Simulation summary

At the r²SCAN+rVV10 level, Y4AgSe3 (R-3m) shows a bulk modulus B$_0$ of 79 GPa.
According to the study of a defect (r²SCAN, against HSE06's band edges), a copper-on-zinc substitution (Cu$_{Zn}$) in magnesium zinc nitride (Mg$_8$ZnN$_6$) (P6$_3$/mcm, no. 193) has a mid-gap defect formation energy in the most favourable chemical-potential limit of 2.03 eV.
At the r2SCAN level, the (10-11) surface of NaCu2S2 (P-3m1) shows a surface energy of 0.31 J/m2.
At the r2SCAN level, the (211) face of cubic Mn$_7$O$_{12}$Sr shows a surface energy of 1.33 J/m2.
According to r²SCAN+rVV10, Ag2HgSnTe4 (I-4) has a cell volume per atom of 33.3 Å³ per atom.
At the py-sc-fermi, on HSE06's dopant levels and band edges level, titanium tin oxide (TiSnO$_4$) (Cmmm, no. 65) (put: donor, on: cation, density: saturated, kelvin: 300, level: hse06) shows a base-10 logarithm of the donor concentration in solid solution (atoms/cm³) of 18.6.
At the r2SCAN level, rhombohedral B$_2$Mo shows a cell volume per atom of 9.1 Å³ per atom. When B2Mo (P6/mmm) is measured, the volume is 8.36 Å³/atom (diffraction).
According to LDA, the (001) face of zirconium ruthenium oxide (Zr$_3$RuO) (Cmcm, no. 63) has a surface energy of 2.04 J/m2.
According to the study of adsorption in HSE06+D4 (starting from r²SCAN's structures), the (001) surface of MoPt (Pmma) has an adsorption energy E$_{ads}$ of CO calculated using HSE06 with the D4 dispersion correction of -1.94 eV.
According to SCAN, hafnium zirconium nitride (Hf$_3$ZrN$_4$) (P6$_3$/mmc, no. 194) has a cell volume per atom of 11.6 Å³ per atom.
At the r2SCAN level, the (11$\bar{2}$6) face of Mg-Pt-Cu compound Mg$_2$PtCu$_3$ (R$\bar{3}$m, no. 166) shows a surface energy of 1.59 J/m2.
According to r2SCAN, BaKO$_6$PrW (F$\bar{4}$3m, no. 216) has an E$_f$ of -2.89 eV/atom.
According to the study of doping limits (r²SCAN, against HSE06's band edges), wolframite InTaO4 (P2/c) has an n-type Fermi-level pinning position below the conduction band edge of 0.59 eV and a p-type doping limit above the VBM of 2.03 eV.
At the r2SCAN level, As$_{23}$Ir$_8$P (Pm, no. 6) shows a shear modulus μ of 98 GPa and a Young's modulus E of 240 GPa.
According to r²SCAN+rVV10, Bi$_2$S$_5$Te (Pbam, no. 55) has a cell volume per atom of 23.7 Å³ per atom.
According to r2SCAN, the (001) face of lithium strontium tin oxide (Li$_2$SrSnO$_4$) (I$\bar{4}$2m, no. 121) (remark: may be polar) has a surface energy of 1.83 J/m2.
At the r2SCAN level, zirconium cobalt silicide (ZrCo$_2$Si$_2$) (I4/mmm, no. 139) shows a D$_{calc}$ of 6.63 g cm⁻³, a signed distance to the hull of all other phases (positive above) of -57 meV/atom, an energy of cohesion of 5.64 eV/atom and a DOS at the Fermi level of 0.41 per eV per atom.
At the r²SCAN+rVV10 level, Bi4TeS5 (P21/m) shows an E$_f$ of -0.39 eV/atom.
At the r2SCAN level, sodium lithium sulfide (NaLiS) (P4/nmm, no. 129) shows a cell volume per atom of 17.4 Å³ per atom.
According to r2SCAN, barium neodymium bismuth oxide (Ba$_2$NdBiO$_6$) (C2/m, no. 12) has a D$_{calc}$ of 7.19 g cm⁻³ and a signed distance to the hull of all other phases (positive above) of -70 meV/atom.
According to r2SCAN, Hg2NiTeO6 (R-3) has a shear modulus μ of 63 GPa and a Young's modulus E of 167 GPa.
According to r2SCAN, strontium samarium aluminum oxide (SrSmAlO$_4$) (Cmcm, no. 63) has an E$_f$ of -3.44 eV/atom.
At the r²SCAN+rVV10 level, the (301) face of Ta-Zn compound Ta$_8$Zn (I4/mmm, no. 139) shows a workfunction of 4.86 eV.
At the r²SCANh level, Al$_7$BiInLa$_7$O$_{24}$ (P1, no. 1) shows a calculated band gap of 5.51 eV.
At the r2SCAN level, yttrium nitride (Y$_4$N$_3$) (C2/m, no. 12) shows a shear modulus μ of 87 GPa and a Young's modulus E of 211 GPa.
At the r2SCAN level, B$_5$Li$_3$O$_{10}$Sn (P$\bar{1}$, no. 2) shows a total magnetic moment per atom of 0.00 Bohr magnetons per atom.
At the G₀W₀@r²SCAN (with r²SCAN's spin-orbit coupling added) level, Cl$_9$NW$_2$ (P2$_1$/c, no. 14) shows a calculated direct bandgap E$_g$,dir (G0W0 with SOC) of 2.93 eV and a calculated energy difference between the lowest direct and fundamental quasiparticle gaps (G₀W₀ including spin–orbit coupling) of 0.00 eV.
At the the study of a defect (r²SCAN+rVV10, against HSE06's band edges) level, hydrogen at an interstitial site (H$_{i}$) in As$_3$SbTe$_6$ (P2$_1$/m, no. 11) shows a mid-gap defect formation energy in the most favourable chemical-potential limit of 1.26 eV.
According to r2SCAN, TaVO4 (I41md) has a spontaneous magnetization of 0.35 T and a magnetic energy difference ΔE = E$_{other}$ − E$_{FM}$ (lowest-energy other order) of 10 meV per magnetic atom.
According to r2SCAN, Dy$_2$SSe (R$\bar{3}$m, no. 166) has a cell volume per atom of 22.3 Å³ per atom.
At the r2SCAN level, barium lanthanum silicide (BaLaSi$_2$) (Cmcm, no. 63) shows a cell volume per atom of 29.7 Å³ per atom.
At the r²SCAN+rVV10 level, cesium aluminum telluride (Cs$_3$AlTe$_3$) (P2$_1$/c, no. 14) shows a cell volume per atom of 44.3 Å³ per atom. In experiments on it, the volume is 44.95 Å³/atom (293 K, diffraction).